We ran r²SCAN on wulfenite (MoPbO₄) and found that its volume is 15.0 Å^3/atom. Experimentally, it has a volume of 14.88 Å³/atom (diffraction).